Computed values

## Ag2MnSeO6 [R3], in the Ag2MnTeO6 lattice
r²SCAN results
net magnetization: 0.30 μB per atom

## MnCo2Ni9 [I4/mmm], I4/mmm order with 56% unlike pairs
GGA-PBEsol results
net magnetization: 1.05 μB per atom

## Mn3AsCl2Br [Pm], -1% isotropic strain within the (010) plane
HSE results
net magnetization: 2.14 μB per atom

## Sc4TiTe3 [Pm-3m]
GAM results
remark: doubtful
net magnetization: 0.68 μB per atom

## V2NbSe4Te2 [P-6m2]
rev-vdW-DF2 results
net magnetization: 0.26 μB per atom

## FeCoNi4 [P21/m]
r²SCAN results
net magnetization: 1.26 μB per atom

## Fe5CoRh2 [I4/mmm]
GGA-PBEsol results
net magnetization: 2.23 μB per atom

## Ir3Co4 [R3m]
HSEsol results
net magnetization: 1.23 μB per atom

## Ba2CoPO6 [Fm-3m], collinear AFM, moments changing sign from one (001) plane to the next
HSE12s results
net magnetization: 0.00 μB per atom

## Mn3N [P6322]
HSE results
net magnetization: 2.50 μB per atom

## Fe2Pt [P-3m1], at a pressure of 10 GPa
r²SCAN-L results
net magnetization: 2.07 μB per atom

## Co2Cu3In5 [P3m1]
r²SCAN results
net magnetization: 0.26 μB per atom

## Fe12Mn3Ni [Pm-3m]
HSE results
net magnetization: 2.94 μB per atom

## Fe3Co3Ni [I4mm]
r²SCAN results
net magnetization: 2.06 μB per atom

## Mn3Co5 [Pmm2], +4.5% biaxial strain parallel to (001), zero out-of-plane strain
GGA-PBEsol results
remark: doubtful
net magnetization: 0.40 μB per atom

## CrRh2Pb [I4/mmm], in the CrRh2Sn lattice
MS0 results
net magnetization: 0.00 μB per atom

## FeNi4Zn3 [P4/mmm], +2% isotropic strain within the (001) plane
r²SCAN results
net magnetization: 0.49 μB per atom

## MnIr4CuCd2 [P4/mmm]
GAM results
remark: doubtful
net magnetization: 0.19 μB per atom

## MnHg3Se4 [P-43m], magnetic ordering: ferromagnetic
r²SCAN results
net magnetization: 0.62 μB per atom

## FePt6Pd [I4/mmm]
GGA-PBEsol results
net magnetization: 0.00 μB per atom

## CuMn2InS4 [I-42m], in the CuMn2InSe4 lattice
r²SCAN+rVV10 results
net magnetization: 0.00 μB per atom

## CoNi2In3 [P4/mmm]
r²SCAN results
net magnetization: 0.24 μB per atom

## TiCr2NbO8 [C222], at 3 GPa
v2-sregTM results
net magnetization: 0.42 μB per atom

## FeGaO3 [P63/mmc]
r²SCAN results
net magnetization: 1.00 μB per atom
lab value: FeGaO3 (orthorhombic Pc2_1n, Pna21): saturation moment per atom 0.09 μB (ceramic, 5 K, vibrating sample magnetometry)

## CaFe2Si2 [I4/mmm], ε = -3% along [001], all other strain components zero
SOGGA11 results
net magnetization: 0.00 μB per atom

## MnAlSbS [R3m]
TASK results
remark: not the ground state
net magnetization: 1.25 μB per atom

## CsUAgS3 [Cmcm]
HSE results
net magnetization: 0.33 μB per atom

## MnFe8Ni3 [Pmmm]
GGA-PBEsol results
net magnetization: 2.09 μB per atom

## Hf4FeIr3 [I4/mmm]
GGA-PBEsol results
net magnetization: 0.15 μB per atom

## Co3Ti2S2 [R-3m], in the Co3Sn2S2 lattice
HSE results
remark: doubtful
net magnetization: 0.14 μB per atom

## CaCoNiGe2 [P42/mmc]
r²SCAN results
net magnetization: 0.22 μB per atom

## Fe3N8 [R-3m], FM configuration
LDA results
net magnetization: 0.32 μB per atom